First-principles data

Calculations on SbF3 [Ama2] with r²SCAN0 yield a calculated VBM–CBM gap of 6.86 eV. Measurements on SbF3 (Ama2) find an optical gap of 4.3 eV (UV-vis-NIR absorption edge).
With r²SCANh, we obtain for orthorhombic PSi a formation energy from the elements of -0.19 eV/atom. Experiment gives PSi (Cmc21) a formation enthalpy of -0.325 eV/atom.
Calculations on monoclinic Li2Se4SnZn [Pc, #7] with SCAN yield a V/N of 24.7 Å³ per atom. When it is measured, the volume is 24.45 Å³/atom (296 K, diffraction).
Calculations on rock-salt RbBr [Fm-3m] with vdW-DF-cx yield a formation energy from the elements of -1.80 eV/atom. Experimentally, it has a formation enthalpy of -394.6 kJ/mol (cubic, 298 K).
With PET-OMATPES (a learned potential that was trained on r²SCAN), at its own relaxed structure and not DFT's, we obtain for orthorhombic CeSi [Pnma, #62] a V/N of 24.4 Å³ per atom. When it is measured, the volume is 24.42 Å³/atom (diffraction).
With r2SCAN, we obtain for orthorhombic Ag2GeS3 [Cmc21, #36] a cell length a of 11.814 Å, a b lattice parameter of 7.040 Å and a c of 6.451 Å. In experiments on it, a = 11.788, b = 7.075, c = 6.343 Å (300 K, synchrotron powder XRD, on the paper's own axes).
With PBE0, we obtain for tetragonal HoO4V [I41/amd, #141] a V/N of 13.1 Å³ per atom. As measured, it has a volume of 13.30 Å³/atom (diffraction).
Calculations on Fe2P-type GePt2 with LAK yield a cell length a of 6.760 Å and a c of 3.673 Å. Experimentally, it has a = 6.67, c = 3.52 Å (C22).
Calculations on bcc Fe [Im-3m, #229] with PET-OMat, Reuss's bound at 300 K, on a structure that the potential relaxed and DFT didn't yield an incompressibility of 125 GPa. As measured, it has a bulk modulus of 160 GPa (approximate).
With AM05, we obtain for langasite-type Ca3Ga3O14Si2Ta an incompressibility of 103 GPa.
Calculations on orthorhombic Sb2Se3 [Pnma, #62] with revPBE+D3 yield a cell length a of 11.403 Å, a b lattice parameter of 3.966 Å and a c of 11.247 Å. Experimentally, it has a = 11.775, b = 3.975, c = 11.626 Å (orthorhombic, 300 K, Pnma setting, powder XRD, on the paper's own axes).
Calculations on cubic Ba4Cu3Ge20 [Pm-3n, #223] with RPBE yield a cell length a of 10.925 Å. As measured, it has a = 10.676 Å (diffraction).
With revPBE+D3, we obtain for monoclinic I6TeTl2 [P21/c, #14] (remark: D3 may have made this false) a calculated VBM–CBM gap of 1.25 eV. In experiments on it, the optical gap is 1.47 eV (optical).
Calculations on reedmergnerite (BNaO8Si3) with r²SCAN+D4 yield a formation energy from the elements of -2.89 eV/atom.
Calculations on hexagonal B21W5 [P63/m, #176] with AM05 yield an incompressibility of 299 GPa.
With PBE0, we obtain for orthorhombic Ba3GeS5 [Pnma, #62] a calculated VBM–CBM gap of 3.94 eV. In the lab, Ba3GeS5 (Pnma) shows a band gap of 3.0 eV (orthorhombic, single crystal).